ordered Mg0.2Zn0.8O in P3m1, no. 156 (P3m1 chemical order, 10% hetero-pairs) was studied in MACE-MPA-0 (machine-learned potential), where its volume equals 12.4 Å³/atom.
Within HSE06@PBE, PbCdSeTe in R3m, no. 160 (constrained to the PbZnSeTe lattice) is found to have a calculated band gap of 0.69 eV.
Within PBEsol, NaKNiF4 in I4mm, no. 107 is found to have a density of 3.375 g/cm³, a mean distance to the nearest neighbour of 2.105 Å, a lattice constant a of 3.961 Å, a lattice constant c of 12.34 Å and a mean distance from the Ni site to its 6 nearest neighbours of 1.985 Å.
tantalum phosphide (TaP) in P-6m2, no. 187 (-2.25% (11-20) biaxial strain) was studied in PW91, where its density of states within about 0.2 eV of the Fermi level equals 0.161 states/eV per atom, its mean Fermi velocity equals 4.103 10⁵ m/s, its energy relative to the unstrained cell equals 20.70 meV/atom and its mean in-plane stress, positive in tension equals -8.800 GPa.
NiAs-type chromium monotelluride (-3% (0001) biaxial strain) was studied in BLYP, where its density of states within about 0.2 eV of the Fermi level equals 0.494 states/eV per atom, its mean Fermi velocity equals 3.439 10⁵ m/s, its spin polarisation near the Fermi level equals 69.82 %, its largest spin moment on one atom equals 3.796 μB, its energy relative to the unstrained cell equals 13.19 meV/atom and its mean in-plane stress, positive in tension equals -2.819 GPa. In the lab, unstrained CrTe (NiAs type, P63/mmc) shows an ordered moment of 2.45 μB (for Cr).
Within Stillinger-Weber (force field), ordered ZnS0.5Se0.5 in P3m1, no. 156 (+1.5% (0001) biaxial strain) is found to have an energy relative to the unstrained cell of 3.937 meV/atom and a mean in-plane stress, positive in tension of 1.946 GPa.
L21 Ni2ZnGe (at 3 GPa) was studied in PBE+SOC, where its density of states within about 0.2 eV of the Fermi level equals 0.458 states/eV per atom and its mean Fermi velocity equals 6.569 10⁵ m/s.
Within LDA, BaO in Fm-3m (on the lattice of SrO) is found to have a calculated band gap of 1.04 eV. When unstrained BaO (phase not stated) is measured, the band gap is 3.8 eV (123 to 303 K).
Within PBE, ordered Cd0.25Zn0.75O in Cm, no. 8 (remark: without LO-TO splitting) is found to have a highest zone-center phonon of 507 cm-1.
Within PBE, Mg3ZnO4 in Cmmm is found to have an energy relative to the R-3m structure of -2.48 meV/atom.
PdAg3 in I4/mmm, no. 139 was studied in PBE, where its lattice constant a equals 4.121 Å, its lattice constant c equals 8.057 Å, its density equals 10.44 g/cm³, its mean distance to the nearest neighbour equals 2.881 Å, its shortest distance from Ag to its first shell of neighbours equals 2.881 Å and its longest distance from Ag to its first shell of neighbours equals 2.914 Å.
Sn2CGe in Pmm2, no. 25 was studied in PBEsol, where its longest distance from C to its first shell of neighbours equals 1.978 Å.
Within PBE, ZrNbMn in Imma, no. 74 is found to have a calculated band gap of 0.00 eV.
Within PBEsol, W3MoO12 in P4/mmm (-1% uniaxial strain along [001]) is found to have a calculated band gap of 0.21 eV.
Within MACE-MPA-0+D3(BJ) (machine-learned potential), PbTaSbO6 in F-43m, no. 216 is found to have a formation energy of -2.10 eV/atom.
HfZrTiN3 in P3m1, no. 156 was studied in PBE, where its lattice constant a equals 3.170 Å, its lattice constant c equals 7.711 Å, its density equals 8.901 g/cm³ and its mean distance to the nearest neighbour equals 2.215 Å.
Within revPBE+D3, MgCdZnO3 in P3m1, no. 156 (uniaxial [0001] strain of +3%) is found to have a volume of 13.9 Å³/atom.
Within PBEsol, TiSiC2 in R3m, no. 160 (uniaxial strain ∥ [0001]: +1.6%, transverse dimensions constant) is found to have a lowest optical phonon at the zone centre (negative if imaginary) of 163.8 cm⁻¹.
wurtzite indium nitride was studied in HSEsol, where its calculated band gap equals 0.51 eV. Measurements on it find a band gap of 0.7 eV (photoluminescence).
InB2N3 in R32, no. 155 was studied in r2SCAN+D3(BJ), where its formation energy equals -0.26 eV/atom.
zinc blende ZnTe (+3.6% (001) biaxial strain) was studied in PET-OMAD-S (machine-learned potential), where its volume equals 28.8 Å³/atom. When unstrained ZnTe (F-43m) is measured, the volume is 28.08 Å³/atom (diffraction).
GaAl2B3N6 in P3m1, no. 156 (strained +4.5% in shear between [11-20] and [1-100]) was studied in SevenNet-l3i5 (machine-learned potential), where its energy relative to the unstrained cell equals -6.381 meV/atom and its shear stress equals -5.560 GPa.
A sheet of GaTe (+2% biaxial strain in its plane) was studied in LDA, where its hole mass (harmonic mean over directions) equals 1.455 m_e.
spinel zinc manganite was studied in PBE, where its largest spin moment on one atom equals 3.542 μB.
Within LDA, GaBNAs in P-6m2, no. 187 is found to have a formation energy of 0.10 eV/atom.
Within PBEsol, InTe in Fm-3m is found to have a density of states within about 0.2 eV of the Fermi level of 0.489 states/eV per atom, a mean Fermi velocity of 9.486 10⁵ m/s, a Drude plasma energy (mean over directions) of 6.562 eV and a resistivity times mean free path, ρλ (mean over directions) of 12.12 10⁻¹⁶ Ω m².
Within PBEsol, LaSi2NbO8 in I-4m2, no. 119 (+2.4% (100) biaxial strain, out-of-plane dimension fixed) is found to have a mean distance to the nearest neighbour of 1.761 Å, a shortest distance from Si to its first shell of neighbours of 1.654 Å and a longest distance from Si to its first shell of neighbours of 1.682 Å.
Within SCAN, InVP2Br2 in P-6m2, no. 187 is found to have a density of states within about 0.2 eV of the Fermi level of 0.535 states/eV per atom.
Within PBE, In3GaAs2Sb2 in P-4m2 is found to have a formation energy of -0.18 eV/atom.
Within GFN1-xTB (tight binding), B6N5P in P-62m, no. 189 (at 1.5 GPa) is found to have a volume of 9.3 Å³/atom.
Within PET-OMat-S (machine-learned potential), ordered Si0.5Ge0.5 in I-4m2, no. 119 is found to have a volume of 17.4 Å³/atom.
Within PBE+D4, In2AlSb3 in P3m1, no. 156 is found to have a calculated smallest direct gap of 0.149 eV.